{"compound": "C7H3ClN2O2", "space_group": "P-1", "method": "rVV10", "calculated Eg [eV]": 2.46}
{"compound": "YFeNi4", "space_group": "F-43m", "method": "PBEsol+DMFT", "calculated Eg [eV]": 0.00}
{"compound": "YGaI2Cl2", "space_group": "P-1", "system": "(001) plane strained biaxially by -1%", "method": "DD-r2SCANH", "calculated Eg [eV]": 3.33}
{"compound": "MgWS4", "space_group": "P2/c", "method": "MN15-L", "calculated Eg [eV]": 0.19}
{"compound": "AlTa2W8", "space_group": "C2/m", "method": "rev-vdW-DF2", "calculated Eg [eV]": 0.00}
{"compound": "HfSn2TiS8", "space_group": "C2/m", "system": "(001) plane strained biaxially by +2.4%", "method": "r2SCANh", "calculated Eg [eV]": 0.83}
{"compound": "In2GeS", "space_group": "Pmn21", "system": "at 1.5 GPa", "method": "sX-LDA", "calculated Eg [eV]": 0.00}
{"compound": "Ga4AlP2As3", "space_group": "Imm2", "system": "+2.4% equibiaxial strain in (010), other strain components zero", "method": "PBEsol", "calculated Eg [eV]": 0.65}
{"compound": "trizinc dinitride", "space_group": "Fmmm", "method": "PBEsol", "remark": "doubtful: it relaxed to a cell whose proportions differ from the given one's by over 8%", "calculated Eg [eV]": 0.00, "observed": "Zn3N2 (Ia-3): band gap = 0.99 eV (film, optical gaps extrapolated to remove the Moss-Burstein shift)"}
{"compound": "MgCdC2N4", "space_group": "R-3m", "system": "constrained to the MgZnC2N4 lattice", "method": "DD-r2SCANH", "calculated Eg [eV]": 5.32}
{"compound": "Ca4TiN4", "space_group": "P-1", "system": "under uniaxial strain of -1% in the [001] direction", "method": "r2SCAN", "calculated Eg [eV]": 1.93}
{"compound": "PbAg2C2O6", "space_group": "P-3", "method": "DSH", "calculated Eg [eV]": 5.61}
{"compound": "In3Ga4P4As3", "space_group": "R3m", "system": "-4.5% biaxial strain in the (0001) plane, other dimensions held", "method": "HSE06", "calculated Eg [eV]": 1.19}
{"compound": "strontium metatantalate", "space_group": "C2/m", "system": "(100) plane strained biaxially by +1.5%", "method": "PBE0", "calculated Eg [eV]": 6.43, "observed": "unstrained SrTa2O6 (phase not stated): band gap = 4.4 eV (powder)"}
{"compound": "Rh3Ru5", "space_group": "P2/m", "method": "PBEsol", "calculated Eg [eV]": 0.00}
{"compound": "Ge8Bi2AsP3", "space_group": "Pm", "system": "on the lattice of Sn8Bi2AsP3", "method": "HSEsol+SOC", "calculated Eg [eV]": 0.00}